DFT results

monoclinic KTa2Te4 [C2/m, #12] by r2SCAN → net magnetic moment 0.00 μB per atom
hexagonal HoNiIn [P-62m, #189], spin-unpolarized by r2SCAN → volume 19.6 Å³ per atom
triclinic TlTeS [P1, #1] by r²SCAN+rVV10 → net magnetic moment 0.00 μB per atom
monoclinic ZrSnO4 [P2/c, #13] by r2SCAN → density 6.21 g/cm³, energy above competing phases 40 meV/atom, cohesive energy 6.15 eV/atom
tetragonal ordered Mg0.2Hg0.8Se [I-4m2, #119] by r²SCAN+rVV10 → density 7.15 g/cm³, energy above competing phases 31 meV/atom, cohesive energy 2.30 eV/atom
(001) wurtzite-derived zinc antimony nitride surface [Cmc2_1, #36] by r²SCAN+rVV10 (remark: may be polar) → surface energy 1.64 J/m²
ferroelectric LiNbO3 [R3c], (11-20) surface by r2SCAN → surface energy 1.19 J/m²
(012) orthorhombic Gd3Zn11 surface [Immm, #71] by r2SCAN → surface energy 1.22 J/m²
tetragonal PmCd2Sn [P4/mmm, #123] by r2SCAN → shear modulus 38 GPa, Young's modulus 95 GPa
MgNi27Si26 [Pm-3m] by r2SCAN → shear modulus 34 GPa, Young's modulus 97 GPa
monoclinic BiAuO2 [C2/c, #15] by r2SCAN → formation energy -0.77 eV per atom
(111) monoclinic Tb2Pt9Ge3 surface [C2/c, #15] by r2SCAN → surface energy 1.52 J/m²
monoclinic CuC6O4N6H4 [P2_1/c, #14] by r²SCAN+rVV10 → bulk modulus 25 GPa
BaCu2S2 [I4/mmm] by r2SCAN → volume 19.1 Å³ per atom [expt.: BaCu2S2 (Pnma): volume 19.67 Å³/atom (diffraction)]
La3CdO [Imma] by r²SCAN+rVV10 → density 7.00 g/cm³, energy above competing phases -34 meV/atom, cohesive energy 4.82 eV/atom, states at Fermi level 0.59 per eV per atom
triclinic Cu2HgO4 [P-1, #2] by r²SCAN+rVV10 → density 7.31 g/cm³, energy above competing phases 103 meV/atom, cohesive energy 3.43 eV/atom